1. cubic RhKCs2F6 in No. 225: r2SCAN-L volume 19 Å³ per atom
2. monoclinic Sn2InCu6Rh3 in No. 12: PET-OMat-S (machine-learned potential) volume 15 Å³ per atom
3. rhombohedral In5NAs3Sb in No. 160, pressure: 2 GPa: SevenNet-0 (machine-learned potential) volume 27 Å³ per atom
4. Cs2PbCl2At2 in I4/mmm, at 6 GPa: BEEF-vdW volume 38 Å³ per atom
5. tetragonal PbClBr in No. 129: r²SCAN volume 31 Å³ per atom
6. rhombohedral ordered Ca2NCl0.5I0.5 in No. 166, -2.4% isotropic strain within the (11-20) plane: HSE volume 20 Å³ per atom
7. NiGe2 in Pnnm: r²SCAN volume 15 Å³ per atom
8. hexagonal ZnAuZr in No. 194: PET-OMat-S (machine-learned potential) volume 18 Å³ per atom
9. tetragonal Ag4OBrI in No. 107: r²SCAN volume 22 Å³ per atom
10. tetragonal trilithium niobate (Li3NbO4) in No. 139, +1.5% isotropic strain within the (110) plane: vdW-DF2 volume 10 Å³ per atom [experimental value: unstrained Li3NbO4 (C2/m): volume 9.48 Å³/atom (300 K, diffraction)]
11. tetragonal ZnAg3 in No. 139: HSE volume 17 Å³ per atom
12. monoclinic AuLaSe2 in No. 12, -2% isotropic strain within the (001) plane: rMS-RPBEl volume 32 Å³ per atom